Calculations on CoTiN2 [I-42d] with DFT (r2SCAN) yield a heat of formation of -0.86 eV per atom. Calculations on indium trifluoride [Pnma] with r2SCAN+rVV10 yield a net magnetic moment μ of 0.00 μ_B/atom. With r2SCAN with spin-orbit coupling, we obtain for ordered Mg0.5Zn0.5BeTe2 [Pc] a r²SCAN spin-splitting energy ΔE at the VBM of 0.000 meV, a r2SCAN k-linear spin-splitting coefficient at the VBM of 0.02 eV Å, a Rashba-like share of the spin pattern at the top of the valence band (r2SCAN meta-GGA) of 0.00 %, a conduction-band-edge spin splitting calculated with r²SCAN of 4 meV and a r2SCAN VBM valley splitting of 0.000 meV. With DFT (r2SCAN), we obtain for YRh2Si2 [I4/mmm] a modulus of rigidity (G) of 96 GPa and an E of 242 GPa. With r2SCAN+rVV10, we obtain for Cu3Be3AlSiTe8(103) surface [P-4] an E_surf of 0.63 J/m^2. Calculations on Ir2SbAsS2 [P21] with hybrid DFT (HSE06) yield a calculated Eg^dir of 2.51 eV and a calculated energy gap including spin-orbit interaction of 1.73 eV. Calculations on Cu6Ge5O14(CO4) [P1] with r2SCANh yield an average volume per atom of 15.9 Å³/atom. Calculations on Ti4NbN5 [I4/m] (compare: mixture) with BEEF-vdW against the same mixture relaxed again yield a reaction energy for formation from competing phases with the BEEF-vdW functional of 33 meV/atom. With DFT (r2SCAN), we obtain for Fe7AuB7 [Cmcm] an average volume per atom of 8.7 Å³/atom. With r2SCANh, we obtain for NiIn14Ge6S28 [P-1] a heat of formation of -0.58 eV per atom. When YNbO4 (monoclinic fergusonite, C2/c) is measured, the band gap is 4.55 eV (powder, UV-vis diffuse reflectance). With hybrid DFT (HSE06), we obtain for YNbO4 [I41/amd] a calculated Eg^dir of 5.68 eV. Calculations on MgTaZn6(110) surface [Fm-3m] with DFT (r2SCAN) yield a work function Φ of 4.31 eV. With DFT (r2SCAN), we obtain for Ti5Nb4Pt6B18(0001) surface [R-3m] an E_surf of 1.41 J/m^2. Calculations on the H_i defect in Mo5OsSi12 [C2/m] with DFT (r2SCAN) yield a H binding energy (one added atom) of -1.77 eV, a ΔV on adding one H atom of 3.8 Å3 and a change in total magnetic moment of the cell on adding one H atom of 0.00 μB. Calculations on TaGaSb [P4/nmm] with DFT (r2SCAN) yield an average volume per atom of 19.1 Å³/atom. With r2SCAN+rVV10, we obtain for Li2TbYTe4 [P2/m] (remark: 4f levels left out) a calculated band gap of 0.70 eV. With hybrid DFT (HSE06), we obtain for SrMgBeN2 [P-1] a calculated Eg^dir of 2.93 eV, a calculated energy gap including spin-orbit interaction of 2.78 eV, a theoretical density of 3.78 g/cc and a formation energy ΔEcp relative to the most competing phases of 109 meV/atom. Calculations on BaLaIrH6Te [P2/m] with DFT (r2SCAN) yield a calculated Eg^dir of 2.15 eV. With r2SCAN+rVV10, we obtain for CsLi2TlTiO4 [P-1] a modulus of rigidity (G) of 18 GPa and an E of 46 GPa. With DD-RSH-CAM, as a correction to r2SCAN+rVV10, we obtain for a (100) slab of tolovkite (IrSbS) [P213] (against: water) a depth of the valence band maximum below the vacuum level from DD-RSH-CAM of 5.70 eV and an electron affinity χ calculated with DD-RSH-CAM of 3.69 eV. With r2SCAN+rVV10, we obtain for BaSr2PdBO2N [P4/nmm] a heat of formation of -1.96 eV per atom. With HSEsol, we obtain for Ge2TeSe [R3m] a calculated band gap of 0.31 eV. Calculations on Ta48Ge15Sb [P1] with DFT (r2SCAN) yield a formation energy ΔEcp relative to the most competing phases of 64 meV/atom and a DOS(EF) of 0.53 per eV per atom. Calculations on WMoC [P31m] with DFT (r2SCAN) yield an average volume per atom of 12.4 Å³/atom. Calculations on high-temperature barium metagermanate with DFT (r2SCAN) yield a high-frequency dielectric constant ε∞ (r2SCAN) of 3.07. Measurements on GaAs (F-43m) find a formation enthalpy of -71 kJ/mol (298 K, thermochemical tables). With DFT (r2SCAN), we obtain for SC16 gallium monoarsenide [Pa-3] a heat of formation of -0.29 eV per atom. With r2SCAN+rVV10, we obtain for LiOH·H2O(100) surface [C2221] an E_surf of 0.42 J/m^2. Calculations on the (211) surface of A15 Mo3Ge [Pm-3n] with DFT (r2SCAN) yield an E_surf of 2.55 J/m^2. With DFT (r2SCAN), we obtain for Sc2Nb3Si4 [P21/c] an incompressibility of 156 GPa. With DFT (r2SCAN), we obtain for Ba6Y6RhPd24Zn8 [Amm2] a heat of formation of -0.71 eV per atom. With DFT (r2SCAN), we obtain for RbDyTe2(10-14) surface [R-3m] an E_surf of 0.28 J/m^2. With r2SCAN+rVV10, we obtain for CsNi5Ge3 [P4/mmm] a net magnetic moment μ of 0.00 μ_B/atom.